Computed values

[DFT-HSE06] Tc13ZnSi21P in P-1: theoretical minimum direct band gap = 1.53 eV
[HSE06+D3] BaSbI in P21/m: theoretical minimum direct band gap = 0.36 eV, ρ = 5.95 g/cc
[r2SCAN+rVV10] Mg(BF4)F in Cmc21: theoretical minimum direct band gap = 7.23 eV
[DFT-HSE06] SrMg2Ga2N4 in Cm: theoretical minimum direct band gap = 2.99 eV
[DFT-HSE06] AgCuSe in Cmme: theoretical minimum direct band gap = 2.14 eV, ρ = 5.68 g/cc; vs lab value: AgCuSe (eucairite): density 7.7 g/cm³
[optB86b-vdW] SnHSI in C2/m: theoretical minimum direct band gap = 1.56 eV
[DFT-HSE06] Ta2O5 in C2: theoretical minimum direct band gap = 4.31 eV; vs lab value: Ta2O5 (Amm2): band gap 4.0 eV (powder, diffuse reflectance)
[DFT-HSE06] LiOH in P4/nmm: theoretical minimum direct band gap = 5.82 eV, ρ = 1.41 g/cc; vs lab value: density 1.45 g/cm³ (298 K)
[DFT-HSE06] MgB2C2 in I4/mcm: theoretical minimum direct band gap = 2.02 eV
[DFT-HSE06] TlBa2BiS4 in C2/m: theoretical minimum direct band gap = 1.98 eV
[DFT-HSE06] ZnPt(CN)4 in P42/mcm: theoretical minimum direct band gap = 5.52 eV
[DFT-HSE06] cristobalite-type BAsO4: theoretical minimum direct band gap = 7.42 eV, ρ = 3.56 g/cc, decomposition energy ΔEd (compound minus competing phases) = -78 meV per atom; vs lab value: density 3.64 g/cm³
[DFT-HSE06] Tl2ZrCl6 in P21/c: theoretical minimum direct band gap = 4.34 eV, theoretical fundamental gap including spin–orbit effects = 4.32 eV
[DFT-HSE06] karrooite (MgTi2O5) in Cmcm: theoretical minimum direct band gap = 4.53 eV; vs lab value: band gap 3.4 eV (pseudobrookite)
[DFT-HSE06] Tl2PbGeI6 in R3: theoretical minimum direct band gap = 2.01 eV
[DFT-HSE06] BOF in Pmn21: theoretical minimum direct band gap = 11.15 eV
[DFT-HSE06] Na5Sr4Nb7O24 in R3: theoretical minimum direct band gap = 4.33 eV
[DFT-HSE06] KHgSnF6 in P-1: theoretical minimum direct band gap = 4.00 eV, theoretical fundamental gap including spin–orbit effects = 3.97 eV
[DFT-HSE06] PtGeP in P21/c: theoretical minimum direct band gap = 0.71 eV
[DFT-r2SCAN] PtP2 in Pnnm: theoretical minimum direct band gap = 1.35 eV
[DFT-HSE06] Li3NbO4 in C2: theoretical minimum direct band gap = 4.66 eV, ρ = 4.03 g/cc
[r2SCAN+rVV10] K2PtP2 in Cmcm: theoretical minimum direct band gap = 0.69 eV
[DFT-HSE06] Li2BaSnS4 in I-42m: theoretical minimum direct band gap = 3.58 eV; vs lab value: band gap 3.07 eV (tetragonal)
[DFT-HSE06] Ga3SbP2 in Cc: theoretical minimum direct band gap = 1.74 eV, ρ = 4.75 g/cc; vs lab value: Ga3SbP2 (alloy, F-43m): band gap 1.65 eV (film)
[DFT-HSE06] NaCuTe in Pnma: theoretical minimum direct band gap = 1.55 eV, ρ = 5.32 g/cc, decomposition energy ΔEd (compound minus competing phases) = 20 meV per atom
[DFT-HSE06] LiTaN2 in R-3m: theoretical minimum direct band gap = 2.97 eV
[DFT-HSE06] LuYO2Cl2 in P4mm: theoretical minimum direct band gap = 6.38 eV
[DFT-HSE06] Sr2PbO4 in I4/mmm: theoretical minimum direct band gap = 3.32 eV, ρ = 6.59 g/cc, decomposition energy ΔEd (compound minus competing phases) = 83 meV per atom; vs lab value: Sr2PbO4 (orthorhombic Pbam): band gap 1.75 eV (powder, 300 K, UV-Vis diffuse reflectance)
[DFT-HSE06] chalcopyrite CdGeAs2: theoretical minimum direct band gap = 0.52 eV; vs lab value: band gap 0.57 eV
[DFT-HSE06] AgTaS3 in Cmcm: theoretical minimum direct band gap = 0.72 eV
[DFT-HSE06] ScVO2(SeO3)2 in P21/c: theoretical minimum direct band gap = 4.15 eV
[DFT-r2SCAN] CsTlTi2O5 in Cm: theoretical minimum direct band gap = 3.53 eV